Calculated properties

RbLiZnO2 (I-4m2) by DFT (r2SCAN) -> r2SCAN high-frequency relative permittivity 3.27
lithium metavanadate (P21/c) by DFT (r2SCAN) -> r2SCAN high-frequency relative permittivity 3.68
boric oxide-II by DFT (r2SCAN) -> r2SCAN high-frequency relative permittivity 2.89
Y3AlO6 (Cmc21) by DFT (r2SCAN) -> r2SCAN high-frequency relative permittivity 3.68
TmCuTe2 (P3m1) by DFT (r2SCAN) -> r2SCAN high-frequency relative permittivity 10.44
KBiCu2S3 (P-1) by DFT (r2SCAN) -> r2SCAN high-frequency relative permittivity 8.28
defect chalcopyrite zinc thiogallate (I-4) by DFT (r2SCAN) -> r2SCAN high-frequency relative permittivity 5.62
Cu2ZnSiSeS3 (Cm) by DFT (r2SCAN) -> r2SCAN high-frequency relative permittivity 7.10
4H-ZnS (P63mc) by DFT (r2SCAN) -> r2SCAN high-frequency relative permittivity 5.41; vs observed: ZnS (F-43m): electronic permittivity = 5.13
Ti3GeO8 (Cmmm) by DFT (r2SCAN) -> r2SCAN high-frequency relative permittivity 6.24
CaBr4 (P-1) by DFT (r2SCAN) -> r2SCAN high-frequency relative permittivity 4.35
Ag2MgSiSe3S (Cm) by DFT (r2SCAN) -> r2SCAN high-frequency relative permittivity 5.98
Y2Mo4O15 (P21/c) by DFT (r2SCAN) -> r2SCAN high-frequency relative permittivity 3.41
TaVO5 (P212121) by DFT (r2SCAN) -> r2SCAN high-frequency relative permittivity 4.44
potassium pentafluoroaluminate (P4/mmm) by DFT (r2SCAN) -> r2SCAN high-frequency relative permittivity 1.83
Ag2MgSiTe4 (I-4) by DFT (r2SCAN) -> r2SCAN high-frequency relative permittivity 7.89
PrGaTe2 (P21/m) by DFT (r2SCAN) -> r2SCAN high-frequency relative permittivity 14.85
PbAl2S4 (I422) by DFT (r2SCAN) -> r2SCAN high-frequency relative permittivity 6.18
InAlN2 (Pna21) by DFT (r2SCAN) -> r2SCAN high-frequency relative permittivity 5.46
In3AlN4 (Pmn21) by DFT (r2SCAN) -> r2SCAN high-frequency relative permittivity 6.52
magnesia (F-43m) by DFT (r2SCAN) -> r2SCAN high-frequency relative permittivity 2.85; vs observed: MgO (NaCl type, Fm-3m): electronic permittivity = 2.95 (infrared reflectivity oscillator fit)
InGeSe (R-3m) by DFT (r2SCAN) -> r2SCAN high-frequency relative permittivity 9.14
Rb2TiTeO6 (R3) by DFT (r2SCAN) -> r2SCAN high-frequency relative permittivity 3.48
InAlO3 (R-3) by DFT (r2SCAN) -> r2SCAN high-frequency relative permittivity 3.78